Computed values

Formula & Space group & System & experimental value & Functional & Remark & Result \\
\hline
demicheleite-(Br) (BiSBr) & Pnma, No. 62 & - & volume = 26.00 Å³/atom (diffraction) & r²SCAN+D3(BJ) & - & volume 27.5 Å³/atom \\
HgCd₃S₃Te & R3m, No. 160 & - & - & DFT-LDA & doubtful: it includes the strain energy of another functional's geometry & E_f -0.46 eV per atom \\
Cs₃H₂F & I4/mmm, No. 139 & - & - & PET-MAD-S 1.6 (machine-learned potential) & - & compression modulus 12 GPa \\
TiPdAu & I4mm, No. 107 & uniaxially strained by -3% along [110], zero transverse strain & - & SOGGA & - & DOS near EF (about ±0.2 eV) 0.488 states/eV per atom; average vF 3.795 10⁵ m/s; total energy per atom referenced to zero strain 16.94 meV per atom; uniaxial stress (tension positive) -11.81 GPa \\
C₆H₁₆B₂Cl₄N₂ & P-1, No. 2 & +4.5% (001) biaxial strain & - & r²SCAN+D3(BJ)-ATM & - & electron effective mass m* 1.16 mₑ \\
BaAl₂Hf₂O₈ & P-3, No. 147 & - & - & LAK & - & volume 17.7 Å³/atom \\
NbZr₂N & Immm, No. 71 & - & - & MACE-MPA-0 (machine-learned potential) & - & E_f -0.82 eV per atom \\
HfSiTe & P4/nmm & on the lattice of HfSiSe & - & rVV10 & - & DOS near EF (about ±0.2 eV) 0.107 states/eV per atom \\